First-principles data

r2SCAN0 gives naquite (FeSi) a bulk modulus of 140 GPa. Experimentally, it has a bulk modulus of 178 GPa (X-ray diffraction in a diamond anvil cell).
r2SCAN+rVV10 gives wolframite InNbO4 a bulk modulus of 185 GPa. In experiments on it, the bulk modulus is 179 GPa (powder, synchrotron X-ray diffraction under pressure).
SCAN gives rock salt ZrC a bulk modulus of 230 GPa. Measurements on it find a bulk modulus of 223 GPa (cubic, 293 K, polycrystal average from single-crystal data).
GGA-PBE gives galena (PbS) (space group Fm-3m) a bulk modulus of 53 GPa. Experiment gives PbS (Fm-3m) a bulk modulus of 52.9 GPa.
PBE+D3, Reuss's bound, as under hydrostatic pressure predicts that BIBO (BiB3O6) has a bulk modulus of 21 GPa. Experimentally, BiB3O6 (C2) has a bulk modulus of 38 GPa (high-pressure powder XRD).
PET-OMAD, Reuss's bound at 300 K, on a structure that the potential relaxed and DFT didn't gives ZrSiS (space group P4/nmm) a bulk modulus of 127 GPa. Experimentally, it has a bulk modulus of 141 GPa (tetragonal PbFCl-type, high-pressure synchrotron XRD).
PBE0 gives α-Ti (space group P63/mmc) a bulk modulus of 130 GPa. Measurements on it find a bulk modulus of 105.1 GPa (300 K).
r2SCAN+rVV10 gives AlB2-type CrB2 a bulk modulus of 232 GPa. When CrB2 (P6/mmm) is measured, the bulk modulus is 230 GPa (powder, high-pressure X-ray diffraction).
B3LYP gives calcite CaCO3 a bulk modulus of 77 GPa. When CaCO3 (R-3c) is measured, the bulk modulus is 74.8 GPa (calcite, isotropic polycrystalline average).
revPBE+D3 predicts that half-Heusler TiCoSb (space group F-43m) has a bulk modulus of 162 GPa.
HSE06+D3 predicts that cubic Mg2Si has a bulk modulus of 64 GPa. As measured, it has a bulk modulus of 55 GPa.
rev-vdW-DF2 predicts that BaMnF4 (space group Cmc2_1) has a bulk modulus of 55 GPa.
PBE+U gives Sr2Co2O5 (space group Ima2) a bulk modulus of 86 GPa.
r2SCANh gives tetragonal CeVO4 (space group I4_1/amd) a bulk modulus of 121 GPa. When it is measured, the bulk modulus is 125 GPa (zircon, powder, 300 K, high-pressure synchrotron XRD).
HSE06+D3 gives Mg7Si4O14(OH)2 (space group C2) a bulk modulus of 155 GPa. In experiments on Mg1.75SiH0.5O4 (alloy, hydrous wadsleyite, Imma), the bulk modulus is 153 GPa (single crystal, isothermal, K' fixed at 4, high-pressure X-ray diffraction).
LAK predicts that cubic KMnF3 has a bulk modulus of 73 GPa. When it is measured, the bulk modulus is 64.89 GPa (cubic perovskite, 298 K, adiabatic, from single-crystal elastic constants, ultrasonic pulse).